Calculated properties

ordered GeS0.25Se0.75 (P4/mmm, #123) by DFT-r2SCAN -> energy of formation -0.13 eV per atom
MoAg (P4/nmm) by DFT-PBE -> volume 17.1 Å³ per atom
Ruddlesden-Popper Sr2SnO4 (I4/mmm, #139) by DFT-PBEsol -> calculated smallest direct gap 3.187 eV [measured: Sr2SnO4 (Cmce): optical gap 4.6 eV (roughly, at an unstated temperature, by optical absorption)]
AgCuAl2 (R3m), -1% biaxial strain in the (11-20) plane by DFT-PBE (remark: doubtful) -> mean Fermi velocity 8.057 10⁵ m/s
TaNb2Se6 (C2/m, #12), +3% biaxial strain parallel to (001) by PBE+D3(BJ) -> volume 21.8 Å³ per atom
HfZrTiN3 (Imm2, #44) by revPBE (remark: doubtful: it includes the strain energy of another functional's geometry) -> energy of formation -1.51 eV per atom
ordered InSe0.75S0.25 (P3m1, #156) by DFT (LDA) -> calculated band gap 0.17 eV
Co3Ni4Ag (P2/m, #10), lattice fixed to that of Co3Ni4Cu by DFT-PBE -> density of states within about 0.2 eV of the Fermi level 1.196 states/eV per atom, spin polarisation near the Fermi level -74.26 %, largest spin moment on one atom 1.780 μB
PtSeTe (P3m1, #156), external pressure of 2 GPa by PBE+D3(BJ) -> density of states at the Fermi level 0.351 states/eV per atom, mean Fermi velocity 5.262 10⁵ m/s
HfTaSi (Pnma, #62) by MACE-MPA-0 (machine-learned potential) -> energy of formation -0.70 eV per atom
ordered Sn0.5Si0.5O2 (P2, #3), (001) in-plane biaxial strain of +2%, no out-of-plane cell relaxation by HSE06@PBE -> calculated smallest direct gap 4.414 eV
Si3P4 (P63, #173) by DFT-PBE -> lowest optical phonon at the zone centre (negative if imaginary) 65.56 cm⁻¹
2H-PbI2, -1.2% biaxial strain parallel to (0001) by DFT (LDA) -> calculated band gap 2.03 eV [measured: unstrained PbI2 (hexagonal, P-3m1): band gap 2.32 eV (298 K)]
ScNbO4 (Cmmm, #65), +1.2% biaxial strain parallel to (010) by DFT-PBEsol -> calculated smallest direct gap 2.091 eV [measured: unstrained ScNbO4 (monoclinic wolframite-type, P2/c): band gap 4.8 eV (powder, UV-vis diffuse reflectance)]
BaSrTi2O6 (Amm2), at 2 GPa by DFT-PBEsol -> volume 12.1 Å³ per atom
TlGeN2 (P63/mmc), at 1.5 GPa by DFT-PBEsol -> lattice constant a 3.531 Å, lattice constant c 11.77 Å, density 7.973 g/cm³, mean distance to the nearest neighbour 1.903 Å, shortest distance from Tl to its first shell of neighbours 2.362 Å, longest distance from Tl to its first shell of neighbours 2.362 Å